Calculated properties

Within rigid-ion Morse (force field), NiO (P3m1) is found to have a cell volume per atom of 11.9 A^3/atom. As measured, NiO (Fm-3m) has a volume of 9.12 Å³/atom (diffraction).
BiGeTe₃ (R3̄) was studied in LDA (remark: without LO-TO splitting), where its ω_max(Γ) equals 285 cm^-1.
Within PBEsol, AuPt (P6̄m2) is found to have a cell volume per atom of 19.7 A^3/atom.
ZrP (zirconium monophosphide) (Fm3̄m) was studied in PBEsol, where its average DOS within approximately ±0.2 eV of the Fermi level equals 0.457 states/eV per atom, its Fermi velocity averaged over the Fermi surface equals 7.848 10⁵ m/s, its direction-averaged ωp equals 6.578 eV and its ρ0λ averaged over transport directions equals 9.515 10⁻¹⁶ Ω m².
BaSrZnF6 (Imm2) was studied in r²SCAN, where its lowest zone-center optical phonon frequency (negative if imaginary) equals -134.0 cm^-1, its mean clamped-ion dielectric constant equals 2.371 and its directionally averaged long-wavelength refractive index equals 1.540.
Within HSE06, Zr2Si3 (Fdd2) is found to have an average DOS within approximately ±0.2 eV of the Fermi level of 0.422 states/eV per atom.
Within r²SCAN, CFeY₂Zn (P4/mmm) (+3.6% axial strain in the [110] direction) (remark: without LO-TO splitting) is found to have an ω_max(Γ) of 722 cm^-1.
B₆Nb₂Ta (R3̄m) was studied in PBEsol+DMFT, where its calculated energy gap equals 0.00 eV.
Within r2SCAN+rVV10, ilmenite-type calcium metastannate is found to have a cell volume per atom of 13.2 A^3/atom. As measured, CaSnO3 (R-3) has a volume of 13.29 Å³/atom (diffraction).
Mo2CuB2 (Immm) was studied in r²SCAN, where its electron-phonon mass enhancement parameter λ equals 0.364 and its electron mean free path at 300 K equals 7.238 nm.
Mg2HgZn2S5 (I-4m2) (at 1.5 GPa) was studied in HSE06, where its calculated energy gap equals 2.63 eV.
AlBIn₂Sb₄ (Amm2) was studied in SCAN, where its average DOS within approximately ±0.2 eV of the Fermi level equals 0.051 states/eV per atom.
Within HSE06, PbMg3Se2Te2 (Amm2) is found to have an electron effective mass of 0.66 mₑ.
CuIrSrZn (R3m) (-1% axial strain in the [11̄00] direction) was studied in PET-MAD-S 1.6 (machine-learned potential) (remark: without LO-TO splitting), where its ω_max(Γ) equals 244 cm^-1.
AgAl₂Zr₂ (P4/mbm) was studied in HSE06, where its calculated energy gap equals 0.00 eV.
Within LDA, Al2NP (Pmn21) (remark: doubtful: the gap is so narrow that the bands may be inverted) is found to have a directional harmonic mean hole mass ⟨1/mh*⟩⁻¹ of 0.344 mₑ.
Within PBEsol, Co₃MoTi₃V₃W₂ (Imm2) is found to have an average DOS within approximately ±0.4 eV of the Fermi level of 0.782 states/eV per atom, a G_VRH of 99.74 GPa, a Hill Young's modulus EH of 260.1 GPa, a highest phonon frequency at q = 0 for the cell used in the calculation of 321.5 cm^-1, an excess enthalpy over a mechanical mixture of F4̄3m TiVMoCo and F4̄3m TiVWCo of 0.150 meV/atom and a ν_VRH of 0.304.
Br₅H₂Sc (P1) was studied in PET-OMat-S+D3(BJ) (machine-learned potential), where its G_VRH equals 9.87 GPa, its Hill Young's modulus EH equals 23.35 GPa and its ν_VRH equals 0.183.
NiAs-type IrSn (+1.5% isotropic strain within the (112̄0) plane) was studied in MACE-MPA-0 (machine-learned potential), where its cell volume per atom equals 20.1 A^3/atom. When unstrained IrSn (P63/mmc) is measured, the volume is 19.05 Å³/atom (diffraction).
NZr₂ (I4₁/amd) (+3% isotropic strain within the (001) plane) was studied in r2SCAN+SOC, where its average DOS within approximately ±0.2 eV of the Fermi level equals 0.488 states/eV per atom, its E_strain equals 30.45 meV/atom and its mean in-plane stress σ∥ (positive = tensile) equals 9.141 GPa.
Within r²SCAN, MgPb4Se4S (Immm) is found to have an electron effective mass of 0.21 mₑ.
Within r2SCAN+rVV10, Au₅InP (P4/mmm) is found to have an average DOS within approximately ±0.2 eV of the Fermi level of 0.324 states/eV per atom.
K₂SnSrTe₄ (I4̄2m) (+1.5% axial strain in the [100] direction) was studied in PBEsol, where its calculated energy gap equals 0.86 eV.
Within r²SCAN, Al₄Co₆CuRu (I4mm) (remark: doubtful: it relaxed to a cell whose proportions differ from the given one's by over 8%) is found to have an excess enthalpy over a mechanical mixture of P4mm Co₃CuAl₂ and P4mm Co₃RuAl₂ of 11.75 meV/atom, a ν_VRH of 0.300, a longitudinal sound velocity vl (polycrystalline) of 5.924 km s⁻¹, a polycrystalline transverse sound velocity of 3.167 km s⁻¹ and a θD from elastic constants of 459.9 K.
Cu₂InPt (I4/mmm) was studied in LDA, where its formation energy per atom equals -0.19 eV/atom.
Within GAM, Ba₃NiO₄ (I4/mmm) (remark: doubtful) is found to have a directional harmonic mean hole mass ⟨1/mh*⟩⁻¹ of 3.509 mₑ.
Within r²SCAN, Au₂CaGaMg (F222) is found to have a calculated energy gap of 0.00 eV.
Within r²SCAN, Pb4CdSTe4 (R3m) (+2.4% shear strain between [11-20] and [1-100]) is found to have a lowest zone-center optical phonon frequency (negative if imaginary) of 24.96 cm^-1.
Within r2SCAN+D3(BJ)-ATM, ClF₄Li (I4̄) is found to have a highest phonon frequency at q = 0 for the cell used in the calculation of 607.3 cm^-1.
Within r2SCAN+D3(BJ), Si2MoWO10 (P-1) is found to have a mean clamped-ion dielectric constant of 4.874 and a directionally averaged long-wavelength refractive index of 2.208.
HfWTi2Si4 (Pm) (on the lattice of HfZrTi2Si4) was studied in PBEsol, where its average DOS within approximately ±0.2 eV of the Fermi level equals 0.555 states/eV per atom.
InMg₅Pd (P4/mmm) was studied in HISS, where its average DOS within approximately ±0.2 eV of the Fermi level equals 0.282 states/eV per atom, its G_VRH equals 31.15 GPa, its Hill Young's modulus EH equals 77.53 GPa, its C11 equals 93.56 GPa, its C12 equals 22.13 GPa and its C13 equals 37.14 GPa.